Simulation summary

Compound	Symmetry	Case	measured	Method	Remark	Result
layered hexagonal GaN alloyed with Y (16.7% of the cation sublattice), flat layers imposed	-	in-plane lattice fixed to that of wurtzite (0001) at -2% biaxial strain, one Ga<sub>40</sub>Y<sub>8</sub>N<sub>48</sub> special quasirandom structure	-	r2SCAN	not checked against measurements	lattice constant a 3.226 Å; lattice constant c 5.781 Å
random zinc-blende CdTe0.667Se0.333 alloy	-	-	-	r2SCAN	-	lattice constant a 6.413 Å; mean Cd-Se bond length 2.681 Å; mean Cd-Te bond length 2.828 Å
perovskite-type SrTiO<sub>3</sub> in which lanthanum replaces 4 of the strontium atoms and gallium replaces 4 of the titanium atoms in 8 formula units	-	single SQS, zero stress, space group P1, pseudocubic axes with a ≤ b ≤ c	-	r2SCAN+rVV10	not checked against measurements	lattice constant a 3.877 Å; lattice constant b 3.888 Å; lattice constant c 3.906 Å; volume per formula unit 58.88 Å³; mean bond angle at the anions that join octahedra 165.4 degrees; largest deviation of a cell angle from 90° 0.3 degrees
random zinc-blende ZnSe0.25S0.75 alloy	-	-	-	r2SCAN	-	lattice constant a 5.458 Å; mean Se-Zn bond length 2.434 Å; mean S-Zn bond length 2.341 Å
AlN:Zn,Zr (12.5 and 12.5 cat%, respectively), layered hexagonal structure with the layers fixed flat	-	zero pressure, one Al<sub>36</sub>Zn<sub>6</sub>Zr<sub>6</sub>N<sub>48</sub> SQS	-	r2SCAN	not checked against measurements	lattice constant a 3.368 Å; lattice constant c 4.324 Å
polar Pca2₁ phase of HfO<sub>2</sub> with 6.25 cat.% Ti	-	(111) film, 0% biaxial strain, one Hf<sub>30</sub>Ti<sub>2</sub>O<sub>64</sub> SQS	-	LDA	not checked against measurements	lattice constant a 5.172 Å; lattice constant b 4.956 Å; lattice constant c 4.979 Å
zinc-blende phase of Al<sub>0.75</sub>Sc<sub>0.25</sub>N in which beryllium substitution for 18.8% of the cations is compensated by vacancies on 6.25% of the nitrogen sublattice	-	zero pressure, one Al<sub>27</sub>Sc<sub>12</sub>Be<sub>9</sub>N<sub>45</sub> SQS	-	r2SCAN	not checked against measurements	lattice constant a 4.413 Å
layered hexagonal AlN alloyed with La (16.7% of the cation sublattice), flat layers imposed	-	in-plane lattice fixed to that of wurtzite (0001) at -2% biaxial strain, one Al<sub>40</sub>La<sub>8</sub>N<sub>48</sub> special quasirandom structure	-	r2SCAN	not checked against measurements	lattice constant a 3.186 Å; lattice constant c 5.729 Å
sodium zinc antimonide (NaZnSb)	P4/nmm	-	a = 4.442 Å	r2SCAN	-	lattice constant a 4.422 Å; lattice constant c 7.442 Å
sphalerite-structure AlN:Sc (4.17 at.% of cations)	-	zero pressure, one Al<sub>46</sub>Sc<sub>2</sub>N<sub>48</sub> SQS	-	r2SCAN	-	lattice constant a 4.392 Å
CoYGe<sub>2</sub>	Cmcm	unit cell chosen so that c < a < b	-	r2SCAN	-	lattice constant a 4.134 Å; lattice constant b 16.433 Å; lattice constant c 4.124 Å
Nb<sub>4</sub>SrO<sub>6</sub>	P4/mmm	-	-	r2SCAN	-	lattice constant a 4.172 Å; lattice constant c 16.236 Å
Gd-doped polar orthorhombic Hf<sub>0.5</sub>Zr<sub>0.5</sub>O<sub>2</sub> (Pca2₁) with Gd on 6.25% of cation sites and charge-compensating vacancies on 1.56% of O sites	-	(001) film, -3% biaxial strain, one Hf<sub>15</sub>Zr<sub>15</sub>Gd<sub>2</sub>O<sub>63</sub> SQS	-	r2SCAN+rVV10	not checked against measurements	lattice constant a 5.111 Å; lattice constant b 4.906 Å; lattice constant c 5.203 Å
cubic zinc-blende Al<sub>0.75</sub>Sc<sub>0.25</sub>N with Si substituted on 12.5% of the cation sites and 4.17% of the cation sites left vacant for charge compensation	-	zero pressure, one Al<sub>28</sub>Sc<sub>12</sub>Si<sub>6</sub>N<sub>48</sub> SQS	-	r2SCAN+rVV10	not checked against measurements	lattice constant a 4.469 Å
Ga<sub>3</sub>Nb<sub>2</sub>Hf<sub>3</sub>	P6<sub>3</sub>/mcm	-	a = 7.879, c = 5.447 Å (diffraction)	r2SCAN	-	lattice constant a 7.901 Å; lattice constant c 5.436 Å
Sc-doped polar orthorhombic HfO<sub>2</sub> (Pca2₁) with Sc on 6.25% of cation sites and charge-compensating vacancies on 1.56% of O sites	-	(111) film, +1% biaxial strain, one Hf<sub>30</sub>Sc<sub>2</sub>O<sub>63</sub> SQS	-	LDA	not checked against measurements	lattice constant a 5.193 Å; lattice constant b 4.993 Å; lattice constant c 5.032 Å
GaN:Zn,Zr (16.7 and 16.7 cat%, respectively), layered hexagonal structure with the layers fixed flat	-	zero pressure, one Ga<sub>32</sub>Zn<sub>8</sub>Zr<sub>8</sub>N<sub>48</sub> SQS	-	r2SCAN+rVV10	not checked against measurements	lattice constant a 3.394 Å; lattice constant c 4.705 Å
zinc blende Ga0.75Sc0.25N with B on 4.17% of the cation sites	-	stress-free, one quasi-random Ga34Sc12B2N48 cell	-	r2SCAN	not checked against measurements	lattice constant a 4.556 Å
Mg and Sn co-doped wurtzite GaN (8.33% and 8.33% of cation sites, respectively)	-	zero pressure, one Ga<sub>40</sub>Mg<sub>4</sub>Sn<sub>4</sub>N<sub>48</sub> SQS	-	HSE06	not checked against measurements	lattice constant a 3.225 Å; lattice constant c 5.223 Å
wurtzite GaN with Sc on 41.7% of the cation sites	-	stress-free, one quasi-random Ga28Sc20N48 cell	-	r2SCAN	-	lattice constant a 3.337 Å; lattice constant c 5.203 Å
rock salt Zn0.67Mg0.33O with uncompensated vacancies on 2.08% of the O sites	-	zero pressure, one Zn<sub>32</sub>Mg<sub>16</sub>O<sub>47</sub> SQS	-	r2SCAN	not checked against measurements	lattice constant a 4.244 Å
polar orthorhombic (Pca21) ZrO<sub>2</sub>	-	(001) layer biaxially strained by -3%	-	r2SCAN+rVV10	not checked against measurements	lattice constant a 5.113 Å; lattice constant b 4.909 Å; lattice constant c 5.190 Å
polar orthorhombic (Pca21) Hf<sub>0.5</sub>Zr<sub>0.5</sub>O<sub>2</sub> with Al on 12.5% of the cation sites and W on 6.25% of the cation sites	-	zero pressure, one Hf<sub>13</sub>Zr<sub>13</sub>Al<sub>4</sub>W<sub>2</sub>O<sub>64</sub> SQS	-	LDA	not checked against measurements	lattice constant a 5.178 Å; lattice constant b 4.935 Å; lattice constant c 4.973 Å
Sn-doped rutile TiO<sub>2</sub> (1 Sn replacing Ti in 8 formula units)	-	(110) film at +2% biaxial strain, space group Cm, the ideal rutile cell's axes a ≤ b	-	LDA	not checked against measurements	lattice constant a 4.599 Å; lattice constant b 4.599 Å; lattice constant c 3.012 Å; volume per formula unit 31.83 Å³; largest deviation of a cell angle from 90° 1.8 degrees
polar orthorhombic (Pca21) Hf0.5Zr0.5O2 with Ce on 3.12% of the cation sites	-	stress-free, one quasi-random Zr16Hf15CeO64 cell	-	LDA	-	lattice constant a 5.206 Å; lattice constant b 5.012 Å; lattice constant c 5.029 Å
wurtzite GaN with O on 6.25% of the anion sites and compensating vacancies on 2.08% of the cation sites	-	stress-free, Ga47N45O3 cell	-	r2SCAN+rVV10	not checked against measurements	lattice constant a 3.178 Å; lattice constant c 5.166 Å
Mg and W co-doped wurtzite GaN (37.5% and 12.5% of cation sites, respectively)	-	zero pressure, one Ga<sub>24</sub>Mg<sub>18</sub>W<sub>6</sub>N<sub>48</sub> SQS	-	PBEsol	not checked against measurements	lattice constant a 3.304 Å; lattice constant c 5.201 Å
layered hexagonal AlN alloyed with Sc (8.33% of the cation sublattice), flat layers imposed	-	in-plane lattice fixed to that of wurtzite (0001) at -1% biaxial strain, one Al<sub>44</sub>Sc<sub>4</sub>N<sub>48</sub> special quasirandom structure	-	r2SCAN+rVV10	not checked against measurements	lattice constant a 3.110 Å; lattice constant c 4.470 Å
CrB-type HfAl	Cmcm	-	a = 3.253, b = 10.831, c = 4.282 Å (quoted from Edshammar, on the paper's own axes)	RPBE	-	lattice constant a 3.2793 Å; lattice constant b 10.9578 Å; lattice constant c 4.3289 Å
polar orthorhombic (Pca21) Hf0.5Zr0.5O2 with Be on 3.12% of the cation sites and compensating vacancies on 1.56% of the O sites	-	(111) film at -2% biaxial strain, one quasi-random Zr16Hf15BeO63 cell	-	r2SCAN+rVV10	not checked against measurements	lattice constant a 5.209 Å; lattice constant b 5.002 Å; lattice constant c 5.040 Å
wurtzite GaN with Lu on 8.33% of the cation sites	-	(0001) film at -2% biaxial strain, one quasi-random Ga44Lu4N48 cell	-	PBEsol	not checked against measurements	lattice constant a 3.161 Å; lattice constant c 5.281 Å
LiC6	P6/mmm	-	a = 4.32, c = 3.7 Å (in situ neutron powder diffraction)	r2SCAN	-	lattice constant a 4.305 Å; lattice constant c 3.682 Å